Simulation summary

According to LDA (VWN), L10 FePt has a total magnetic moment per atom of 1.57 μ_B/atom. Experimentally, FePt (P4/mmm) has a net moment of 1.7 μB/atom.
At the PET-OMat-S+D3(BJ) (machine-learned potential) level, ordered In0.5Ga0.5Te in P-6m2 shows a formation energy of -0.29 eV per atom.
According to rVV10, AsBr2PbSc in P-6m2 has a wavenumber of the lowest-lying optical phonon at the Brillouin zone centre (negative if imaginary) of -77.50 cm^-1.
According to PBE, Ge2O6ScTa in Fm-3m (at 8 GPa) has an average volume per atom of 12.4 Å3/atom.
At the PET-OMat-S (machine-learned potential) level, a nanosheet of ordered InSe0.5S0.5 shows a wavenumber of the lowest-lying optical phonon at the Brillouin zone centre (negative if imaginary) of 33.33 cm^-1.
At the PBE+U level, Sb2Co2Ga2O9 in Pbam shows a total magnetic moment per atom of 0.00 μ_B/atom.
According to PBE, Al4P3As in Cm (remark: doubtful) has an electron band mass of 0.33 m_0.
At the MACE-MPA-0 (machine-learned potential) level, NbO4Zr in P-4m2 (remark: without LO-TO splitting) shows a highest phonon wavenumber at q = 0 (without LO–TO splitting) of 566 cm^-1.
At the PBEsol level, CoSi4Ti3 in Pm shows a ⟨d⟩ from the Co site to its 7 NNs of 2.449 angstrom.
At the GFN1-xTB (tight binding) level, AgCuBr2 in P3m1 (+1% biaxial strain in the (0001) plane) shows a calculated VBM–CBM gap of 2.16 eV.
According to PBE, K2LiO6Os2 in R-3 (lattice parameters set to Rb2LiOs2O6 values) has an average nearest-neighbour interatomic distance of 2.188 angstrom and a ⟨d⟩ from the K site to its 11 NNs of 3.027 angstrom.
At the PBEsol level, AuGaO6Zr2 in Pmm2 shows a formation energy of -2.21 eV per atom.